DFT results

CH3CCH* → CH2CCH* + H* on Mo(321); rev-vdW-DF2 (remark: not checked against measurements); reaction energy (each species adsorbed separately) -0.21 eV
TaRuP (#62), r2SCAN structure, axes b < a < c; r²SCAN + SOC; product ρλ of resistivity and mean free path (constant mean free path, along a) 36.8 ×10⁻¹⁶ Ω m²; product ρλ of resistivity and mean free path (constant mean free path, along b) 34.4 ×10⁻¹⁶ Ω m²; product ρλ of resistivity and mean free path (constant mean free path, along c) 69.2 ×10⁻¹⁶ Ω m²; product ρλ of resistivity and mean free path (constant mean free path, from the conductivity's mean over directions) 42.4 ×10⁻¹⁶ Ω m²
the reaction CH3C(CH)O* → CH3C(C)O* + H* on Cu(111); r²SCAN+rVV10//rev-vdW-DF2 (remark: not checked against measurements); reaction energy (each species adsorbed separately) 0.80 eV
low-density non-crystalline InGaZnO4 (mass density 4.75 g/cm³), O atom (bonded to 3 In; 3.05 Å from the defect) at an O vacancy (charge 0; the missing O was bonded to 3 In; nearest metals In at 1.9 Å, In at 2.0 Å, In at 3.0 Å, Zn at 3.3 Å and In at 3.6 Å); r²SCAN (remark: not checked against measurements; a learned potential made the glass; with the core hole its sign may differ); initial-state O 1s binding-energy shift (relative to its element's mean in the defect-free film) -0.25 eV; initial-state O 1s binding-energy shift (relative to the same atom without the defect) -0.18 eV
Si42C10O64 model of amorphous silicon oxycarbide containing 9 at.% carbon and no hydrogen, one triplet O2 molecule, at one cell's bottleneck, in a ring of 12 Si, 1 C and 11 O atoms, centred 2.94 Å from the nearest atom of the undisturbed glass, closest contact O to O 2.63 Å; r²SCAN+rVV10 (remark: the glass is a bond-switching model; the search can miss sites where the gas takes an electron or reacts; the barrier is only a lower bound for its path); length of the hop over the barrier 1.6 Å; largest net move of an atom of the glass in the hop over the barrier 0.0 Å; barrier of that single hop from its shallower side (at coarser settings) 0.25 eV; barrier of that single hop from its deeper side (at coarser settings) 0.26 eV
reactant complex of the gas-phase reaction Hf(CH3)2Cp2 + Si(OH)(OSiH3)3 → Hf(OSi(OSiH3)3)(CH3)2Cp + CpH, singlet; second reactant: a molecular model of a lone silanol; surface modeled: silica; ωB97X-D3(BJ); H-C distance (bond that the reaction forms) 3.02 Å; H-C Mayer bond order (bond that the reaction forms) 0.00
the gas-phase dissociation ZrCp(NMe2)2 → ZrCp(NMe2) + NMe2; B2GP-PLYP-D3(BJ)//ωB97X-D3(BJ) (remark: not checked against measurements); bond dissociation energy at 0 K 3.94 eV
(2×1) Si(100) with H on every dimer atom, one each, etch step (*Si)2(*SiH)SiF + HF(g) → (*Si)2SiF2 + *SiH2 (HF breaking the Si-Si dimer bond; biaxially strained by -2%), 1.14 nm² cell; transition-state theory on HSE06-D3(BJ)//r²SCAN+rVV10 (remark: r2SCAN+rVV10 missed its lab check on barriers); log10 of the rate of crossing the barrier in s⁻¹ (from the gas at 1 Torr, per free site, 25 °C) -17.2; log10 of the rate of crossing the barrier in s⁻¹ (from the gas at 1 Torr, per free site, 250 °C) -8.5; log10 of the rate of crossing the barrier in s⁻¹ (from the gas at 1 Torr, per free site, 600 °C) -3.7; log10 of the rate constant of crossing the barrier in s⁻¹ (from the adsorbed state, 25 °C) -12.4; log10 of the rate constant of crossing the barrier in s⁻¹ (from the adsorbed state, 250 °C) -1.7; log10 of the rate constant of crossing the barrier in s⁻¹ (from the adsorbed state, 600 °C) 4.0
Pd2Zn (#62), r2SCAN structure, axes b < a < c; LAK; ballistic conductance per area (across the (111) plane) 0.432 ×10¹⁵ S/m²
a-Si3N4 with 4.3 NH2/nm² and 4.3 NH/nm², reaction N-H* + Hf(NMe2)4 → N-Hf(NMe2)3* + HNMe2 (Hf(NMe2)4 = tetrakis(dimethylamido)hafnium) at a full inhibitor layer of 2,2,6,6-tetramethyl-3,5-heptanedione (enol) (bound by Hthd + NH2* → C11H19O2* + NH3; 1.7 per nm²), less one molecule per cell,, 1.16 nm² cell; r²SCAN+rVV10 (remark: one patch of a glass that a learned potential made; the reference layer relaxed to a lower form; the slab has a lower form); Bader charge of the reacting H atom at the transition state 0.47 e; Bader charge of the reacting Hf atom at the transition state 2.46 e
Ru(0001) with one Ru atom 2.1 Å below the surface replaced by Co; BEEF-vdW on rescaled rev-vdW-DF2 geometries (remark: the same calculation in rev-vdW-DF2 missed its lab check on pure metals; its moment differs between functionals, so its structure may too; reference state: a lower magnetic state may have been missed); segregation energy (from the like site 4.2 Å deep, negative if this site is favored) 0.03 eV
amorphous phase of In-Ga-Zn-O with 1:3:2 cation stoichiometry, Ga atom (bonded to 5 O; 3.63 Å from the defect) at an O vacancy holding one H (charge -1; as H on metal; the missing O was bonded to 1 In, 1 Ga and 1 Zn; nearest metals Zn at 1.5 Å, Ga at 1.6 Å, In at 2.4 Å, Ga at 3.1 Å and Zn at 3.3 Å); r²SCAN (remark: such values missed their lab check; a learned potential made the glass; the structure isn't a minimum in HSE06; metals trap two of the electrons, and in HSE06 such forms are almost never as stable as charge +1); quadrupole coupling C_Q of ⁷¹Ga -23.3 MHz; field-gradient asymmetry η 0.60
Pt3Tl2 (#194); r²SCAN; lattice constant a 5.688 Å; lattice constant c 14.031 Å [experiment: a = 5.645, c = 13.851 Å (diffraction)]
conversion of Ta(NH)Br* + H* to Ta(NH)* + HBr* on the N termination of ε-TaN(10-11); rev-vdW-DF2 (remark: this method puts whole depositions too far uphill); reaction energy (each species adsorbed separately) 2.90 eV
gas-phase dissociative ionization e⁻ + ZnH(OtBu) → ZnH + OtBu⁺ (rearranged) + 2 e⁻; ωB97M-V//ωB97X-D3(BJ) (remark: not checked against measurements; unsure, as CCSD(T) disagrees); thermochemical threshold energy at 0 K 9.63 eV
HCHO on clean monoclinic HfO2(-111), coverage 0.76 per nm², intact; ωB97M-V//r²SCAN+rVV10 (remark: a bond of the surface opens); adsorption energy (negative if bound) -1.81 eV
methylated amorphous SiO2 as a model for SiOCH, with 2.8 Si–CH3 nm⁻² and 1.4 OH nm⁻², MoOCl4 adsorbed, 1.45 nm² cell; r²SCAN+rVV10 (remark: one patch of a glass that a learned potential made; the slab may have a lower form); shortest distance from the molecule's Mo to the surface's O 2.50 Å; shortest distance from the molecule's Cl to the surface's H 2.50 Å; net Bader charge of the adsorbed molecule -0.02 e
the gas-phase reaction YCp3(NCMe) → YCp3 + MeCN, NCMe: acetonitrile; ωB97M(2)//PBE0-D3(BJ) (remark: not checked against measurements); bond dissociation enthalpy at 298 K 64.5 kJ/mol
95° (-1 -1 0)/(-1 0 1) asymmetric grain boundary in FeB-type TiSi; r²SCAN (remark: may depend on the cell's size); excess volume per area 0.20 Å; shortest Si-Si distance 2.30 Å; shortest Si-Ti distance 2.43 Å; shortest Ti-Ti distance 2.76 Å
gas-phase reaction [CH3][N]1[SiH]2[N]([CH3])[C]12[CH3] → [CH3][N]1[SiH]2[N][C]12[CH3] + CH3; PBE0-D3(BJ); reaction enthalpy at 298 K 273.2 kJ/mol; reaction entropy at 298 K and 1 bar 154 J/(mol K)
glassy Ga2O3, O atom (of a hydroxyl; neighbours Ga at 1.86 Å (which has 5 O), Ga at 1.95 Å (5 O); H at 0.970 Å; 0.97 Å from the defect) at interstitial H (charge +1; as a hydroxyl; nearest metals Ga at 2.3 Å, Ga at 2.3 Å, Ga at 2.8 Å, Ga at 2.8 Å and Ga at 3.2 Å); r²SCAN with half a core hole (remark: such values missed their lab check; a learned potential made the glass); shift of the onset of the O K-edge absorption (relative to the same atom without the defect) 3.05 eV; shift of the centroid of the O K-edge absorption (relative to the same atom without the defect) 1.52 eV
bond scission of adsorbed CH3C(C)CH that gives CH3CC* and CH* on the Si-terminated (10-12) surface of TaSi2; optB88-vdW//rev-vdW-DF2 (remark: not checked against measurements); reaction energy (each species adsorbed separately) 0.32 eV
Ge(100)-(2×1) with 0.5 ML OH and 0.5 ML H (one of each on every dimer, OH all on one side of the row), band of the symmetric C-H stretch of CH3 bonded to Si (3 modes per cell) at the reacting site after the step O-H* + SiMe3(NMe2) → O-SiMe3* + HNMe2, 1.3 nm² cell; GGA-PBEsol (remark: the product may have lower forms); harmonic wavenumber (intensity-weighted mean) 2942 cm-1
the reaction CH2N* → CH2* + N* on Al/Ir-terminated IrAl(110); harmonic transition-state theory on r²SCAN+rVV10//rev-vdW-DF2 (remark: the same calculation in rev-vdW-DF2 missed its lab check on barriers); log10 of the forward rate constant in s⁻¹ (200 °C) -9.5; log10 of the forward rate constant in s⁻¹ (300 °C) -5.5; log10 of the forward rate constant in s⁻¹ (400 °C) -2.7; log10 of the backward rate constant in s⁻¹ (300 °C, per site at unit coverages) 0.4
gaseous pyridazine; binary-encounter-Bethe (BEB) theory on Hartree-Fock orbitals with an ωB97M-V threshold (remark: not checked against measurements); electron-impact ionization rate coefficient (Maxwellian electrons, kT = 2 eV) 3.1e-16 m³/s; electron-impact ionization rate coefficient (Maxwellian electrons, kT = 3 eV) 2.3e-15 m³/s; electron-impact ionization rate coefficient (Maxwellian electrons, kT = 5 eV) 1.4e-14 m³/s; electron-impact ionization rate coefficient (Maxwellian electrons, kT = 10 eV) 7.4e-14 m³/s
B at the coincidence interface of Ir(111) with Al-terminated α-Al2O3(0001), one solute atom per 0.77 nm², matched at 3:1 surface cells, rotated by 30°, Al2O3 strained by -1.1% and -1.1%; GGA-PBEsol (remark: the same calculation in r2SCAN missed its lab check; an idealized interface, with no sites tried inside the Al2O3; the cell's two interfaces act on each other across the thin layer); Rice-Wang change in the work of separation per solute atom (negative if embrittling) (solute on the Ir fracture surface) 0.31 eV
amorphous phase of In-Ga-Zn-O with 5:1:3 cation stoichiometry, O atom (bonded to 4 In; to 3 In and 1 Zn without the defect; 3.92 Å from the defect) at an O vacancy holding two H (charge +2; as one H on metal and a hydroxyl; the missing O was bonded to 3 In and 1 Zn; nearest metals In at 2.1 Å, In at 2.1 Å, In at 2.6 Å, Zn at 2.7 Å and In at 3.6 Å); LAK on r²SCAN geometries (remark: such values missed their lab check; a learned potential made the glass; includes a lasting rearrangement of the glass); quadrupole coupling C_Q of ¹⁷O 2.51 MHz
ceria (CeO2), arsenic atom occupying an oxygen lattice site; HSE (remark: r2SCAN misplaces the host's 4f levels; an unsure finite-size correction; the host's gap may be too narrow; not checked against measurements); transition level above valence band (+7/+5) 1.58 eV; transition level below conduction band (+7/+5) 2.05 eV
reaction cyclo[CH(SiH2)CHCHCHCH]* → (Cp)* + SiH2* on Si-terminated CoSi2(111); harmonic transition-state theory on optB88-vdW//rev-vdW-DF2 (remark: the same calculation in rev-vdW-DF2 missed its lab check on barriers); log10 of the forward rate constant in s⁻¹ (200 °C) 9.7; log10 of the forward rate constant in s⁻¹ (300 °C) 10.2; log10 of the forward rate constant in s⁻¹ (400 °C) 10.6; log10 of the backward rate constant in s⁻¹ (300 °C, per site at unit coverages) 8.2
wz-GaN with a cation-site Y concentration of 8.33%, (0001) film at +3% biaxial strain, one quasi-random Ga44Y4N48 cell, uniform polarization reversal through the layered hexagonal structure; r²SCAN (remark: the same calculation in r2SCAN+rVV10 missed its lab check; real films switch at far lower fields); intrinsic coercive field from the path's steepest slope (forward) 31.3 MV/cm; intrinsic coercive field from the path's steepest slope (backward) 31.3 MV/cm
gaseous TeHMe, name: hydrido(methyl)tellurium; binary-encounter-Bethe (BEB) theory on Hartree-Fock orbitals with an ωB97M-V threshold (remark: not checked against measurements); total electron-impact ionization cross section at 10 eV 0.566 Å²; total electron-impact ionization cross section at 12 eV 1.33 Å²; total electron-impact ionization cross section at 15 eV 2.67 Å²; total electron-impact ionization cross section at 20 eV 4.73 Å²; total electron-impact ionization cross section at 30 eV 7.26 Å²; total electron-impact ionization cross section at 50 eV 8.77 Å²
Pt(111) with one top-layer Pt atom replaced by Hf; rev-vdW-DF2; height of Hf above the clean surface's top atoms 0.01 Å; displacement of Hf from the lattice site 0.01 Å; distance from Hf to the nearest Pt 2.76 Å; Bader charge of Hf 1.77 e; largest displacement of a host atom 0.07 Å